DFT results

[MACE-MPA-0 (machine-learned potential)] Ga3InAs3Sb (Cm): bulk modulus = 51 GPa
[PBE] Al2B3N5 (Cm), neutral Al vacancy (site 2 of 2), 30-atom cell (remark: doubtful: the moment doesn't fit the electron count, so bands are partly filled on this k-mesh): net spin moment of the cell = 1.164 μB, largest spin moment on one atom = 0.179 μB
[r2SCAN] TaTiGe2Si2(1 1 0) (F222), 6.3 Å thin film: work function = 4.7 eV
[PBE] B1 sodium bromide, sulfur incorporated on the bromine sublattice (S_Br), 1 out of 16: net spin moment of the cell = 1 μB, largest spin moment on one atom = 0.656 μB
[PBE] GaAlNP (R3m), (11-20) surface, 5.3 Å film: electron affinity = 4.6 eV
[PBE] NbMoN2 (Pmm2): density of states within about 0.4 eV of the Fermi level = 0.391 states/eV per atom
[PBEsol] wurtzite magnesium sulfide (P63mc), arsenic incorporated on the sulfur sublattice (As_S), with 2.78% arsenic: net spin moment of the cell = 1.002 μB, largest spin moment on one atom = 0.300 μB
[PBE] Sn2PbBaO6 (Amm2), neutral lead-on-tin antisite defect (Pb_Sn), 30-atom host supercell, chemical potentials taken from the elemental phases: formation energy = 2.7 eV
[PBE] Al2Ga2InAs5(0 1 0) (Cm), 6.2 Å thin film: electron affinity = 4.7 eV
[HSE06@PBE] Mg5CdO6 (R3): theoretical band gap = 3.9 eV
[PBE0] Ba2ZrSnO6 (P4/mmm): theoretical widest gap near the Fermi level = 5.686 eV, theoretical gap between filled and empty levels = 5.686 eV [experiment: BaZr0.5Sn0.5O3 (alloy, Pm-3m): band gap = 4.2 eV (UV-vis diffuse reflectance at room temperature)]
[r2SCAN] GaScY2N4(0 1 0) (Cm), 6.5 Å thin film: ionization potential = 3.3 eV
[r2SCAN] GaNO4(1 0 0) (I-4), 9.1 Å thin film: electron affinity = 4.6 eV
[rSCAN] CuPt-ordered GaP0.5As0.5 (R3m), neutral missing phosphorus atom (v_P), 28-atom host supercell, chemical potentials taken from the elemental phases (remark: doubtful: it includes the strain energy of another functional's geometry): formation energy = 4.0 eV
[HSE06] AlGaO3, tin incorporated on the gallium sublattice (Sn_Ga) in a sheet, 1 out of 7 (remark: doubtful): theoretical widest gap near the Fermi level = 1.337 eV
[HSE06@PBE] Cd3MgS2Se2 (Cm): theoretical smallest direct gap = 1.900 eV
[rVV10] rock-salt ZrC (Fm-3m), (001) surface, 9.3 Å film: work function = 4.1 eV [experiment: ZrC (Fm-3m): work function = 3.8 eV]
[MACE-MPA-0 (machine-learned potential)] AlBN2 (P-4m2): highest zone-centre vibration of the computed cell = 855.9 cm⁻¹
[r2SCAN] CdO (Fm-3m): formation energy = -1.3 eV per atom [experiment: formation enthalpy = -61.7 kcal/mol (monteponite, 298 K)]
[PBE] indium nitride (InN) (F-43m), (1 1 0) surface plane, 5.3 Å thin film: theoretical band gap = 0.6 eV [experiment: bulk InN (zincblende, F-43m): band gap = 0.61 eV (direct)]
[PBEsol] LaMg4Ba (F-43m), neutral missing lanthanum atom (v_La), simulation box of 24 atoms: mean outward shift of the defect site's first shell of neighbours = 0.043 Å, largest shift of a host atom = 0.126 Å
[LDA] rock-salt HfC (Fm-3m), (001) surface, 7.0 Å film: density of states within about 0.2 eV of the Fermi level = 0.174 states/eV per atom
[optB86b-vdW] hexagonal close-packed palladium(0001), 6.8 Å thin film: density of states within about 0.2 eV of the Fermi level = 2.331 states/eV per atom
[PBE] titanium monosilicide (TiSi) (Cmmm), (0 1 0) surface plane, 6.3 Å thin film: work function = 3.6 eV